Q: What does EAM (force field) give for tetragonal W2TaTi in P4mm, No. 99?
A: The mean atomic volume is 16.7 Å³ per atom.

Task: estimate the LDA result for MoP in P-6m2 (+1.5% uniaxial strain along [1-100]).
Answer: theoretical energy band gap 0.00 eV
Measurements on unstrained MoP (P-6m2) find a band gap of 0 eV (a metal, no gap).

Q: What does PBE0 give for tetragonal AlBP2 in P-4m2, No. 115 (-1% uniaxial strain along [100])?
A: The theoretical minimum direct band gap is 2.176 eV.

Q: What does r²SCAN give for WSiC2 in P3m1?
A: The density of electronic states g(E) within roughly 0.2 eV on either side of the Fermi level is 0.347 states/eV per atom.

Task: estimate the PBEsol result for breithauptite (NiSb) in P63/mmc, No. 194 (at 20 GPa).
Answer: density of electronic states g(E) within roughly 0.2 eV on either side of the Fermi level 0.390 states/eV per atom, mean magnitude of the group velocity on the Fermi surface 7.253 10⁵ m/s, direction-averaged Drude plasma frequency 6.845 eV, ab-plane unscreened plasma frequency 7.066 eV, Drude ħω_p (c-axis component) 6.377 eV and (ρλ)_avg over directions 9.634 10⁻¹⁶ Ω m²

Q: What does LDA give for B1 KBr?
A: The VRH Poisson's ratio is 0.295, the longitudinal wave velocity of the polycrystalline aggregate is 3.303 km s⁻¹, the polycrystalline shear wave velocity is 1.780 km s⁻¹ and the θ_D from the mean sound velocity is 185.4 K.
In experiments on it, the Poisson's ratio is 0.3 (rocksalt), the longitudinal speed of sound is 3.075 km/s (isotropic speed), the transverse speed of sound is 1.7 km/s (at 298 K) and the Debye temperature is 177 K (rock salt).

Task: estimate the r²SCAN result for tetragonal NbTiHfN3 in I4mm, No. 107.
Answer: bulk resistivity × MFP, c direction 88.36 10⁻¹⁶ Ω m²

Q: What does GW (G₀W₀@PBE) give for orthorhombic AlB2P3 in Imm2, No. 44?
A: The theoretical energy band gap is 1.11 eV.